Computed values

compound; space group; case; expt.; theory; volume [Å³ per atom]
Co3 Ge1 Si2; Cmmm, no. 65; -1% biaxial strain in the (010) plane; -; PBEsol; 11.0
Sr2SiN2Cl2; C2/m; -; -; PBE; 23.2
Ge1 Hf2 O8 Si1; I-4m2, no. 119; -; -; r²SCAN; 11.1
LiLaHfTiO6; F-43m; -; -; r²SCAN; 12.5
Al2 N3 Ti1; Cmcm, no. 63; -; -; PET-MAD-S 1.6 (machine-learned potential); 10.3
Ba1 Hf2 O6 Sr1; P4/mmm, no. 123; -; -; LDA; 13.7
Co2 Ni1 Si6; P-3m1, no. 164; at 16 GPa; -; SevenNet-0 (machine-learned potential); 12.0
CrMn2; Fmmm; -; -; PET-OMat-S (machine-learned potential); 11.2
LaLuO3; P3m1; +1% biaxial strain in the (0001) plane; -; r²SCAN; 14.7
S2 W1 Zr1; Pmm2, no. 25; -; -; PBE; 16.0
NiSc; Pm-3m; -1.5% biaxial strain in the (001) plane; unstrained NiSc (Pm-3m): volume = 15.94 Å³/atom (diffraction); r²SCAN; 15.4
Mo1 O9 W2; P-3m1, no. 164; +3% uniaxial strain along [0001]; -; PBEsol; 13.8
In6Se7; P21/m; -2% uniaxial strain along [100]; unstrained In6Se7 (P21): volume = 25.55 Å³/atom (diffraction); SevenNet-0 (machine-learned potential); 27.0
La1 O1 S1; Cmce, no. 64; -1.5% uniaxial strain along [100]; unstrained La1 O1 S1 (Cmce): volume = 19.43 Å³/atom (diffraction); MACE-MPA-0 (machine-learned potential); 19.5
m-lithium zirconate; -; -0.5% biaxial strain in the (001) plane; -; MACE-MPA-0 (machine-learned potential); 10.4
O6 Os1 Tc1; P4/mmm, no. 123; at 16 GPa; -; PBEsol; 12.2